DFT results

Measurements on CoSbS (Pmn21) find a volume of 17.15 Å³/atom (diffraction). PBE gives cobalt antimony sulfide (P2_13, No. 198) a mean atomic volume of 17 Å^3/atom. LDA predicts that a neutral Bi-on-Sb antisite in BiSbTe3 (C2/m) (30-atom cell, from the pure elements) (remark: doubtful: it includes the strain energy of another functional's geometry) has a formation energy of -0.3 eV. HSEsol predicts that the (11-20) CdHgSSe surface (R3m, No. 160) (4.2 Å film) has a calculated E_gap of 2.5 eV. MACE-MPA-0 (machine-learned potential) gives Si substituting for P in zinc-blende GaP (F-43m) (1 in 16) a substitutional energy of 1.1 eV. vdW-DF-cx predicts that a two-dimensional crystal of Bi2InS6Sb (Cm, No. 8) (2 layers) (remark: doubtful) has an EA of 5.3 eV. PET-OMAD-S (machine-learned potential) predicts that the (001) surface of CsGaS2-mC16 (C2/c) (5.5 Å film) has a surface energy of 0.4 J m⁻². r2SCAN+rVV10 predicts that Ge2STe (P2_1/m, No. 11) has a ΔHf of -0.1 eV/atom. PBE0@PBE predicts that the (11-20) CdPbSSe surface (R3m, No. 160) (8.5 Å film) has a calculated E_gap of 3.2 eV. As measured, MoS2 (P63/mmc) has an electron affinity of 4 eV. LDA gives a sheet of 3R-MoS2 (R3m) (3 layers) (remark: doubtful) an EA of 4.6 eV. PBE+D3(BJ) gives a neutral Se self-interstitial in 3R-gallium(II) selenide (28-atom cell) a maximum atomic displacement in the host lattice of 1.104 angstrom. HSE06 predicts that the (11-20) B2NP surface (P3m1, No. 156) (7.2 Å film) has an IP of 5.3 eV. Experiment gives LiF (Fm-3m) an electronic permittivity of 1.96 and a refractive index of 1.3915 (cubic, at 589 nm, 298 K). LDA gives LiF (Fm-3m) an average high-frequency dielectric constant of 2.094, a polarization-averaged long-wavelength refractive index of 1.447 and a birefringence (ne − no) of 0.000.